DFT results

Q: What does DFT-r2SCAN give for Ac2Pd5Au (space group P4/mmm)?
A: The bulk modulus is 106 GPa.

Q: What does DFT-r2SCAN give for CaYO2 (space group P4/nmm, #129)?
A: The shear modulus is 93 GPa and the Young's modulus is 229 GPa.

Q: What does r2SCAN+U, scaled to measurement give for MgZnHfO4 (space group P4122)?
A: The energy of Mn²⁺'s emission from r2SCAN+U is 2.56 eV.

Task: estimate the DFT-r2SCAN result for the (113) surface plane of Pt5Sn2 (space group P4/mmm, #123).
Answer: surface energy 1.4 J/m2

Task: estimate the r2SCAN+rVV10 result for Pd29Se4 (space group P4mm).
Answer: volume 16 Å³/atom

Q: What does DFT-r2SCAN give for the (112) surface plane of Mn3Co4Al (space group I4/mmm, #139)?
A: The work function is 4.1 eV.

Task: estimate the DFT-r2SCAN result for PdSi (space group P213, #198).
Answer: net moment 0.0 μB/atom

Q: What does DFT-HSE06 give for NiGe64 (space group R-3m, #166)?
A: The computed band gap with spin-orbit coupling is 0.41 eV.

Task: estimate the r2SCAN+U result for MnTi3O8 (space group P2, #3).
Answer: energy of formation -2.9 eV/atom

Task: estimate the DFT-r2SCAN result for Ta5Ni21Pt5Te10 (space group I4).
Answer: volume 17 Å³/atom

Q: What does DFT-r2SCAN give for BaAgCuGeS4 (space group C2)?
A: The net moment is 0.0 μB/atom.

Experiment gives Co3TeO6 (R3) an ordered moment of 2.87 μB (for Co, 1.5 K, neutron powder diffraction).
Q: What does r2SCAN+U+rVV10 give for Co3TeO6 (space group R3, #146) (remark: the magnetic order is undecided)?
A: The largest atomic moment is 2.59 μB, the magnetisation is 0.00 T and the lead of parallel spins over the best other order is -11.5 meV per magnetic atom.

Task: estimate the DFT-r2SCAN result for Ti3Pt2C2 (space group P-3m1).
Answer: shear modulus 83 GPa and Young's modulus 221 GPa

Q: What does the study of adsorption in BEEF-vdW (on RPBE's structures) give for the (101) surface plane of anatase (TiO2) (slab: large)?
A: The spread of the adsorption energy of H2O over BEEF-vdW's ensemble is 0.24 eV, the spread of the adsorption energy of NH3 over BEEF-vdW's ensemble is 0.23 eV and the spread of the adsorption energy of H2O less that of NH3 over BEEF-vdW's ensemble is 0.03 eV.

Task: estimate the DFT-r2SCAN result for Ca2NiCu2 (space group Cmcm, #63).
Answer: volume 20 Å³/atom

Task: estimate the r2SCAN+rVV10 result for LaBiSe (space group P4/nmm, #129).
Answer: net moment 0.0 μB/atom

Q: What does r2SCAN+rVV10 give for the (10-10) surface plane of Ba3Sr3Bi2N2 (space group P63/mmc, #194)?
A: The surface energy is 0.7 J/m2.

Task: estimate the DFT-r2SCAN result for the (001) surface plane of Mn3V3O8 (space group C2/m, #12).
Answer: adsorption energy of CO by r2SCAN -1.20 eV

Q: What does DFT-PBEsol give for Pt2PbSn (space group P-6m2, #187)?
A: The density is 14.21 g/cm³, the energy above competing phases is 22 meV/atom and the states at Fermi level is 0.41 per eV per atom.

Q: What does DFT-PBEsol give for Ta6NbVP8 (space group Pmm2, #25)?
A: The bulk modulus is 213 GPa.

Task: estimate the DFT-r2SCAN result for BeSiB2P4 (space group I-4).
Answer: density 2.70 g/cm³, energy above competing phases 84 meV/atom and cohesive energy 4.68 eV/atom

Task: estimate the DFT-r2SCAN result for the (2-1-13) surface plane of InAlO3 (space group R-3, #148) (remark: perhaps lowered by a distortion).
Answer: surface energy 1.4 J/m2

Task: estimate the DFT-r2SCAN result for Tl12Ti5O16 (space group I-43m, #217).
Answer: volume 21 Å³/atom

Task: estimate the r2SCAN+rVV10 result for the (11-22) surface plane of Er2RhSi3 (space group P63/mmc, #194).
Answer: surface energy 1.8 J/m2